First-principles data

AgLi (R3̄m, #166) by LDA => density of states within about 0.4 eV of the Fermi level 0.276 states/eV per atom
CrB-type calcium monosilicide, pressurized to 2 GPa by LDA => density of states within about 0.2 eV of the Fermi level 0.462 states/eV per atom
YTaSe4 (P2/c) by PBEsol => bulk modulus 67 GPa
B1 thallium chloride by PBEsol => Poisson's ratio (Hill average) 0.355 [experiment: TlCl (CsCl type, Pm-3m): Poisson's ratio = 0.33 (300 K, Hill average from single-crystal constants, ultrasonic pulse)]
β-Sn (I41/amd), at 3 GPa by PBEsol => calculated band gap 0.0 eV [experiment: Sn (I41/amd) at ambient pressure: band gap = 0 eV (a metal, no gap)]
2H-tin disulfide, biaxial ε∥ = -1.5%, (0001) plane by PBE+D3(BJ) => volume 22 Å³/atom
indium phosphide (InP), biaxial ε∥ = +0.75%, (111) plane by PBEsol => bulk modulus 64 GPa [experiment: unstrained InP (cubic, F-43m): bulk modulus = 71 GPa]
CuScS₂ (P3m1, #156) by revPBE => formation energy -1.2 eV/atom
rock-salt rubidium iodide, pressurized to 4 GPa by PBEsol (remark: without LO-TO splitting) => highest zone-center phonon 115 cm-1 [experiment: RbI (Fm-3m): highest zone-centre phonon = 76 cm⁻¹ (film, far-infrared transmission)]
NaP3 (R-3m) by HSE06@PBE => calculated smallest direct gap 1.263 eV
MoTiN₂ (Imm2, #44), biaxial ε∥ = -2.4%, (001) plane by PBEsol => calculated band gap 0.0 eV
antifluorite lithium telluride (Fm3̄m, #225), pressurized to 1.5 GPa by PBEsol => lowest optical phonon at the zone centre (negative if imaginary) 283.3 cm⁻¹, mean lattice thermal conductivity at 300 K 11.30 W/(m K), mean lattice thermal conductivity at 300 K with a single isotope of each element 12.38 W/(m K)